Within r2SCAN meta-GGA, U$_{2}$Mn$_{3}$FeGe$_{4}$ in C2 is found to have a density of 9.12 g/cm³, an energy above competing phases of 10 meV/atom, a cohesive energy of 4.44 eV/atom and a states at Fermi level of 0.53 per eV per atom.
BaAuTl in P-62m was studied in DFT (PBE), where its theoretical band gap equals 0.00 eV.
Measurements on NaMnO2 (C2/m) find an ordered moment of 2.92 μB (for Mn). NaMnO$_{2}$ in Pnma was studied in r2SCAN+U, where its largest atomic moment equals 3.29 μB, its magnetisation equals 0.00 T and its lead of parallel spins over the best other order equals -46 meV per magnetic atom.
LiMgSn in P-62m was studied in DFT (PBE), where its magnetic moment equals 0.00 μB/atom.
Within r2SCAN+rVV10, CsBaSb in P-62m is found to have a density of 4.68 g/cm³ and a cohesive energy of 2.86 eV/atom.
LiMnGe$_{2}$O$_{6}$ in Pmna was studied in r2SCAN+U+rVV10, where its largest atomic moment equals 3.28 μB, its magnetisation equals 0.00 T and its lead of parallel spins over the best other order equals -1.6 meV per magnetic atom.
SmMnCoSiC in C2/m was studied in DFT (PBEsol) (remark: 4f moments left out), where its largest atomic moment equals 1.14 μB, its magnetisation equals 0.00 T, its size of the spin polarisation at Fermi level equals 0.0 % and its lead of parallel spins over the best other order equals -6 meV per magnetic atom.
CoPd$_{2}$Hg in I4/mmm (double counting: fixed, kelvin: 600) was studied in PBEsol+DMFT at 600 K with a fixed double counting, paramagnetic, where its paramagnet's gap by DMFT equals 0.0 eV, its paramagnet's largest lasting local moment along one axis by DMFT equals 1.9 μB and its largest instantaneous local moment along one axis by DMFT equals 1.97 μB.